Calculated properties

Task: estimate the LDA result for Pt2STe [R3m, No. 160].
Answer: mean atomic volume 19.3 Å³ per atom

Task: estimate the PBE+D3(BJ) result for Ge2CO2 [I-4m2, No. 119].
Answer: mean atomic volume 12.3 Å³ per atom

Q: What does PET-OMat-S (machine-learned potential) give for GeCSi6 [Cm, No. 8]?
A: The mean atomic volume is 18.0 Å³ per atom.

Task: estimate the PBEsol result for BiCdS2Br [C2/m, No. 12].
Answer: mean atomic volume 24.3 Å³ per atom
In the lab, it shows a volume of 24.94 Å³/atom (293 K, diffraction).

Task: estimate the PET-OMat-S (machine-learned potential) result for Pt2Si3 [P6_3/mmc, No. 194].
Answer: mean atomic volume 16.3 Å³ per atom

Q: What does PET-MAD-S 1.6 (machine-learned potential) give for InScN2 [C2/m, No. 12]?
A: The mean atomic volume is 11.9 Å³ per atom.

Task: estimate the PET-MAD-S 1.6+D3(BJ) (machine-learned potential) result for rhombohedral NbLiO3 [R3c, No. 161].
Answer: mean atomic volume 10.4 Å³ per atom
When it is measured, the volume is 10.62 Å³/atom (293 K, diffraction).

Q: What does PBE give for MgCdHgTe3 [Imm2]?
A: The mean atomic volume is 35.4 Å³ per atom.

Q: What does WC give for ferroelectric TaLiO3?
A: The mean atomic volume is 10.5 Å³ per atom.
As measured, TaLiO3 (R3c) has a volume of 10.57 Å³/atom (293 K, diffraction).

Task: estimate the MACE-MPA-0 (machine-learned potential) result for Sr4TeS3 [Pm-3m, No. 221].
Answer: mean atomic volume 30.6 Å³ per atom

Task: estimate the PET-OMAD-S (machine-learned potential) result for Mo2NbTi [Imm2, No. 44].
Answer: mean atomic volume 15.9 Å³ per atom

Q: What does PBE give for Fe2P-type Pt2Ge?
A: The mean atomic volume is 15.8 Å³ per atom.

Task: estimate the LDA result for gamma-P3N5.
Answer: mean atomic volume 9.1 Å³ per atom
Experimentally, it has a volume of 9.25 Å³/atom (diffraction).

Q: What does rigid-ion Morse (force field) give for SiGeO4 [I-4m2, No. 119]?
A: The mean atomic volume is 18.9 Å³ per atom.

Q: What does PBE give for TiMg2SiO6 [R3, No. 146]?
A: The mean atomic volume is 9.6 Å³ per atom.

Task: estimate the r²SCAN+D3(BJ) result for rock-salt ScN.
Answer: mean atomic volume 11.2 Å³ per atom
In the lab, it shows a volume of 11.46 Å³/atom (diffraction).